DFT results

Crystal & Symmetry & System & Functional & Remark & Computed band gap [eV] & experiment \\
\hline
ZnCu$_2$Sr$_2$O$_2$S$_2$ & I4/mmm, tetragonal & - & DFT-HSE06 & - & 2.3 & band gap = 2.7 eV \\
Cl$_3$RbSr & #62 & (001) surface, film 7.6 angstroms in thickness & DFT-HSE06 & - & 5.8 & - \\
Rb$_4$SSe & P4/mmm, tetragonal & - & r2SCAN+D3(BJ) & - & 2.3 & - \\
TlScGeCl$_6$ & P312, trigonal & - & HSEsol & - & 4.3 & - \\
In$_3$Cu$_2$RhMg$_3$ & - & slab model of the (10$\bar{1}$0) surface, film thickness ~13 Å, plane indexed on the ordered lattice, Cd replacing the outermost In atoms & DFT-r2SCAN & - & 0.0 & - \\
Bi$_6$O$_8$ICl & I4/mmm, tetragonal & - & DFT-HSE06 & doubtful: the cells may differ in a second way, such as a distortion that only some of them made, so their differences needn't come from the stated change & 2.2 & - \\
PbKBr$_3$ & Cmcm, orthorhombic & - & HSE12 & - & 3.9 & - \\
SnTiNb2S8 & Cm & sheet, 1 layer & DFT-r2SCAN & - & 0.0 & - \\
Ga$_{8}$AlInAs$_{2}$P$_{8}$ & C2, #5 & - & DFT-PBEsol & - & 1.3 & - \\
Ti3S & Cmcm & (110) surface, 9.4 Å film & HSE12 & - & 0.0 & bulk Ti3S (phase not stated): band gap = 0 eV (metallic, no gap) \\
NpAs$_2$ & P4/nmm, tetragonal & (100) facet, 9.8 Å thin film & DFT-HSE06 & - & 0.0 & - \\
Cd3HgS2Se2 & R3m & (11-20) surface, 4.2 Å film & HSE12 & - & 2.9 & - \\
SrSbS$_2$I & P2$_1$/m, monoclinic & (110) facet, 8.4 Å thin film & DFT-PBEsol & doubtful: the cells may differ in a second way, such as a distortion that only some of them made, so their differences needn't come from the stated change & 2.0 & - \\
NbTaY$_2$N$_4$O$_2$ & C2, monoclinic & - & DFT-PBEsol & - & 1.1 & - \\
TiZrTe$_6$ & P$\bar{1}$, triclinic & - & DFT-r2SCAN & - & 0.0 & - \\
ZnCa$_3$ & Pnma, orthorhombic & (100) facet, 7.9 Å thin film & DFT-HSE06 & - & 0.0 & - \\
TaSe$_2$ & Cmce, orthorhombic & - & HSE06+D3(BJ) & - & 0.0 & TaSe2 (2H, P63/mmc): band gap = 0 eV (a metal, no gap) \\
Bi$_2$MgO$_4$ & C2/m, monoclinic & (010) facet, 6.7 Å thin film & DFT-HSE06 & - & 3.4 & - \\
CoRhTi$_4$ & P4/mmm, tetragonal & (110) facet, 8.5 Å thin film & r2SCAN+rVV10 & - & 0.0 & - \\
2H-AlCuO$_2$ & P6$_3$/mmc, hexagonal & (10$\bar{1}$0) facet, 9.9 Å thin film & N12-SX & - & 2.9 & - \\
In$_2$ZnPd$_8$ & C2/m, monoclinic & (110) facet, 3.9 Å thin film & DFT-HSE06 & - & 0.0 & - \\
NbZr$_3$C$_2$N$_2$ & R$\bar{3}$m, rhombohedral & (11$\bar{2}$0) facet, 6.4 Å thin film & DFT-HSE06 & - & 0.0 & - \\
SnZrSe$_4$ & Cmc2$_1$, orthorhombic & nanosheet, 2-layer-thick film & GW (G0W0 from r2SCAN) & - & 1.6 & - \\
PtCu2Al & F-43m & - & r2SCAN+SOC & - & 0.0 & - \\